With DFT-LDA, we obtain for Co3Ti3GeSi2 (space group #189) an a of 5.926 Å, a unit-cell edge length c of 3.707 Å, a density of 6.615 g/cm^3 and an average distance from each atom to its closest neighbor of 2.375 Å.
Calculations on the tungsten molybdenum nitride W2MoN3 (space group #187) (-1% uniaxial strain along [1-100]) with GGA-PBEsol yield an a of 2.828 Å, a unit-cell edge length c of 8.623 Å, a density of 13.98 g/cm^3, an average distance from each atom to its closest neighbor of 2.154 Å, a shortest Mo–neighbor distance in the first coordination shell of 2.210 Å and a longest Mo bond length in the first coordination shell of 2.218 Å.
Calculations on the tantalum ruthenium nitride Ta4Ru2N3 (space group #12) (+1.5% biaxial strain in the (001) plane) with r²SCAN yield an a of 5.266 Å, a unit-cell parameter b of 9.329 Å, a unit-cell edge length c of 4.748 Å, a density of 13.78 g/cm^3, an average distance from each atom to its closest neighbor of 2.123 Å and a shortest Ru–neighbor distance in the first coordination shell of 2.187 Å.
Calculations on tetragonal TiBaO3 (space group #99) with GGA-PBEsol yield an a of 3.955 Å, a unit-cell edge length c of 4.045 Å, a density of 6.119 g/cm^3, an average distance from each atom to its closest neighbor of 2.083 Å, a shortest Ba–neighbor distance in the first coordination shell of 2.774 Å and a longest Ba bond length in the first coordination shell of 2.885 Å. When it is measured, a = 3.994, c = 4.022 Å (tetragonal, polycrystal, X-ray diffraction) and the density is 6.02 g/cm³ (tetragonal, calculated from crystal structure).
With GGA-PBEsol, we obtain for TiLa4CAs4 (space group #187) (at 2 GPa) an a of 9.187 Å, a unit-cell edge length c of 4.116 Å, a density of 5.051 g/cm^3, an average distance from each atom to its closest neighbor of 2.460 Å, a shortest La–neighbor distance in the first coordination shell of 2.468 Å and a longest La bond length in the first coordination shell of 2.833 Å.
Calculations on Hf3V2Se10 (space group P-3m1) (+3% biaxial strain in the (0001) plane) with PBE+D3(BJ) yield an a of 3.703 Å, a unit-cell edge length c of 29.14 Å, a density of 6.847 g/cm^3, an average distance from each atom to its closest neighbor of 2.621 Å, a shortest V–neighbor distance in the first coordination shell of 2.554 Å and a longest V bond length in the first coordination shell of 2.557 Å.
Calculations on the magnesium iron oxide MgFe5O8 (space group #44) with PBE+U yield an a of 6.073 Å, a unit-cell parameter b of 6.077 Å and a unit-cell edge length c of 8.534 Å.
With GGA-PBEsol, we obtain for ordered Hf0.2Ti0.8N (space group #71) an a of 3.021 Å, a unit-cell parameter b of 4.279 Å, a unit-cell edge length c of 15.12 Å, a density of 7.479 g/cm^3 and an average distance from each atom to its closest neighbor of 2.111 Å.
With DFT-LDA, we obtain for PtNi2 intermetallic (space group #139) an a of 2.633 Å, a unit-cell edge length c of 10.20 Å, a density of 14.68 g/cm^3 and an average distance from each atom to its closest neighbor of 2.463 Å.
Calculations on the manganese chloride MnCl2 (space group #12) (-1% biaxial strain in the (001) plane) with rev-vdW-DF2 yield an a of 6.243 Å, a unit-cell parameter b of 3.612 Å, a unit-cell edge length c of 6.209 Å, a density of 3.170 g/cm^3, an average distance from each atom to its closest neighbor of 2.514 Å and a shortest Cl–neighbor distance in the first coordination shell of 2.514 Å. When unstrained MnCl2 (scacchite, R-3m) is measured, the density is 2.977 g/cm³ (298 K, specific gravity).
Calculations on ordered Sc0.75In0.25N (space group #65) with DFT-LDA yield an a of 6.287 Å, a unit-cell parameter b of 8.985 Å, a unit-cell edge length c of 3.171 Å, a density of 5.667 g/cm^3 and an average distance from each atom to its closest neighbor of 2.209 Å.
Calculations on α-Ge with GGA-PBEsol yield an a of 5.687 Å, a density of 5.247 g/cm^3 and an average distance from each atom to its closest neighbor of 2.462 Å. Experiment gives it a = 5.658 Å (298 K, diffraction) and a density of 5.323 g/cm³ (at STP).
Calculations on Zn5Mg3SSe7 (space group #6) with GGA-PBE yield an a of 8.204 Å, a unit-cell parameter b of 4.097 Å, a unit-cell edge length c of 12.29 Å, a density of 4.198 g/cm^3, an average distance from each atom to its closest neighbor of 2.473 Å and an angle β between the conventional lattice vectors a and c of 109.5 degrees.
With DFT-LDA, we obtain for the sodium bismuth zirconium oxide NaBiZr2O6 (space group #146) (at 4 GPa) an a of 5.621 Å, a unit-cell edge length c of 13.99 Å, a density of 6.643 g/cm^3, an average distance from each atom to its closest neighbor of 2.090 Å and a ⟨dNN⟩ (Zr site, 6-fold coordination) of 2.078 Å.
With r²SCAN, we obtain for Ga3N2As (space group #156) (+0.5% biaxial strain in the (0001) plane) an a of 3.456 Å, a unit-cell edge length c of 8.632 Å, a density of 5.804 g/cm^3, an average distance from each atom to its closest neighbor of 2.031 Å, a shortest N–neighbor distance in the first coordination shell of 1.946 Å and a longest N bond length in the first coordination shell of 2.073 Å.
With GGA-PBEsol, we obtain for CaCu5-type Co5La (+2% biaxial strain in the (0001) plane) an a of 5.042 Å, a unit-cell edge length c of 3.845 Å, a density of 8.505 g/cm^3, an average distance from each atom to its closest neighbor of 2.495 Å, a shortest La–neighbor distance in the first coordination shell of 2.911 Å and a longest La bond length in the first coordination shell of 3.170 Å. Experimentally, unstrained Co5La (P6/mmm) has a = 5.11, c = 3.97 Å and a density of 8.03 g/cm³ (approximate).